First-principles data

| Compound | Symmetry | Case | Method | Remark | Result | expt. |
|---|---|---|---|---|---|---|
| AuO$_{2}$ | P4$_{2}$/mnm | - | DFT-r2SCAN | - | density 10.68 g/cm³; mean distance to the nearest neighbour 2.016 Å; lattice constant a 4.578 Å; lattice constant c 3.398 Å; shortest distance from Au to another atom 2.016 Å | - |
| Cd$_{3}$MgSe$_{4}$ | R$\bar{3}$m | - | WC | - | computed band gap 0.00 eV | - |
| Au3Cu3Sb2 | Pmm2 | - | DFT (LDA) | - | volume 16.9 Å³ per atom | - |
| GeSc$_{2}$Se$_{2}$Te$_{2}$ | Imm2 | (001) plane strained biaxially by -3% | DFT (LDA) | - | lattice constant a 5.370 Å; lattice constant b 5.462 Å; lattice constant c 11.09 Å; density 5.875 g/cm³; mean distance to the nearest neighbour 2.656 Å; shortest distance from Te to its first shell of neighbours 2.692 Å | - |
| BeHg$_{2}$Zn | P2$_{1}$ | -1% [001] uniaxial strain | DFT-PBEsol | - | computed band gap 0.00 eV | - |
| antifluorite Mg2Sn | Fm-3m | at 3 GPa | DFT-r2SCAN | - | volume 24.3 Å³ per atom | Mg2Sn (Fm-3m) at ambient pressure: volume 25.73 Å³/atom (diffraction) |
| ScInN$_{2}$ | C2/m | (001) plane strained biaxially by +1.6% | DFT-PBEsol | - | longest distance from Sc to its first shell of neighbours 2.315 Å; strain normal to the (001) plane -0.985 % | - |
| TiVO$_{4}$ | I$\bar{4}$m2 | P = 12 GPa | DFT-PBE | - | density of states within about 0.2 eV of the Fermi level 0.457 states/eV per atom; spin polarisation near the Fermi level 90.31 %; largest spin moment on one atom 1.027 μB | - |
| BiInSe$_{2}$Te | R3m | - | vdW-DF-C09 | - | electron effective mass 0.19 electron masses | - |
| CuCrO$_{2}$ | C2/m | +2.4% axial strain along [001] at fixed cross-section | DFT-PBEsol | - | magnetic moment 0.00 μB per atom | - |
| Ge$_{3}$Si | P$\bar{4}$m2 | - | DFT-PBE | - | lowest optical phonon at the zone centre (negative if imaginary) 85.99 cm⁻¹ | - |
| IrCoSi$_{2}$ | Pmn2$_{1}$ | - | DFT-PBEsol | doubtful: it includes the strain energy of another functional's geometry | formation energy -0.64 eV per atom | - |